DFT results

formula  space group  case  experiment  method  remark  result
TlBa2TaO6  Fm-3m  -  -  r²SCAN+rVV10  -  calculated density 8.47 g cm⁻³; decomposition energy (negative if stable) -40 meV atom⁻¹; atomisation energy per atom 5.97 eV per atom
HgBiO₂Cl  C2/c, #15  -  -  r²SCAN+rVV10  -  volume 19.2 A^3/atom
GaHf11N12  R3m  -  -  PBEsol  -  magnetization M 0.00 Bohr magnetons per atom
MgO: MgO with 2 B and 1 C added, and 1 Mg removed, in charge state −2, structure 54451d  -  -  -  r²SCAN  -  energy change from the start -3.43 eV
Ga₂CdS₄  I4̄2m, #121  -  Ga2CdS4 (defect chalcopyrite, I-4): density 4.03 g/cm³  r²SCAN+rVV10  -  calculated density 4.07 g cm⁻³; decomposition energy (negative if stable) 20 meV atom⁻¹; atomisation energy per atom 3.64 eV per atom
LaNi2Sb2  P4/nmm  (100) surface  -  r²SCAN  on (100), C next to Ni, H to La and Ni  r2SCAN energy of CH₄ fragments coadsorbed on neighboring sites 0.57 eV
ordered CuAlSe₀.₅S₁.₅  Pm, #6  -  -  HSE06+D3  -  volume 18.7 A^3/atom
ZnGaAlSe4  I-4  -  -  r²SCAN+rVV10  -  calculated density 4.78 g cm⁻³; decomposition energy (negative if stable) 2 meV atom⁻¹; atomisation energy per atom 3.62 eV per atom
crystal of BAs grown at anion share 0.5 and a temperature of 900 °C, with beryllium doping of 10^18.8 per cm³  -  -  -  VASP (PBEsol with hybrid band edges)  -  log10 p (cm^-3) 18.80; acceptor binding energy 0.0474 eV; log10 of the solid solubility limit in atoms/cm³ 19.22; supersaturation Δμ -0.199 eV
CuThP₂  P4/nmm, #129  -  -  r²SCAN  -  magnetization M 0.00 Bohr magnetons per atom
SnCaCs₃Cl₇  I4mm, #107  -  -  HSE06  -  calculated band gap 1.98 eV
TiN: the TiN(001) surface with 1 Cl, 1 O and 1 H added, and 1 Ti removed, structure fdc45f  -  -  -  Ours   (PBEsol)  -  energy change from the start 0.07 eV
Pb₂PtRhCs  I4̄m2, #119  -  -  PBE  -  formation energy -0.16 eV per atom
Lu₂CaO₄  Fd3̄m, #227  -  -  PBEsol  -  calculated smallest valence-to-conduction band separation at the same k-point 3.68 eV
zinc-blende AlAs  F-43m  -  volume 22.67 Å³/atom (diffraction)  r²SCAN+rVV10  -  volume 22.7 A^3/atom
AuBa  Pnma, #62  -  -  PBE  -  calculated density 8.12 g cm⁻³; atomisation energy per atom 3.21 eV per atom; N(E_F) 0.65 per eV per atom
Th2COF2  P-4m2  (001) surface  -  r²SCAN+rVV10  -  ionisation energy IE at the slab's level of DFT 3.91 eV; E_vac − E_CBM with the slab's XC functional 2.07 eV
Ti₂Zr₂CsN₅  R3̄m, #166  -  -  a learned potential, on a structure that the potential relaxed and DFT didn't  -  V_MLIP (MLIP-relaxed geometry, not DFT-relaxed) 12.64 A^3/atom; energy of formation ΔE_f from a machine-learned interatomic potential at the geometry optimized with that potential rather than DFT -1.380 eV per atom; ΔE_MLIP vs. competing phases (MLIP-relaxed, not DFT-relaxed) 133 meV atom⁻¹
YMo6Se8  R-3  -  -  r²SCAN  -  calculated density 6.97 g cm⁻³; decomposition energy (negative if stable) 13 meV atom⁻¹; atomisation energy per atom 4.71 eV per atom; N(E_F) 0.50 per eV per atom
+2%-strained surface with Cl-Si-O-Si(NH)-F dimer units  -  -  -  VASP (PBE, half hole)  -  O 1s XPS peak shift -0.88 eV; Si 2p core-level shift of the left atom 1.70 eV
Pd₃CsTe₂  R3̄m, #166  -  -  r²SCAN+rVV10  -  calculated density 6.68 g cm⁻³; atomisation energy per atom 3.23 eV per atom; N(E_F) 1.105 per eV per atom
PtSc₂  Pnma, #62  -  -  r²SCAN  -  formation energy -1.05 eV per atom
hcp Rh  -  (101̄0) surface plane  Rh (Fm-3m): work function 4.72 eV (thermionic)  PBE  -  WF 5.07 eV
ThRhP  P63/mmc  -  -  r²SCAN  -  calculated density 10.29 g cm⁻³; decomposition energy (negative if stable) -38 meV atom⁻¹; atomisation energy per atom 6.37 eV per atom; N(E_F) 0.26 per eV per atom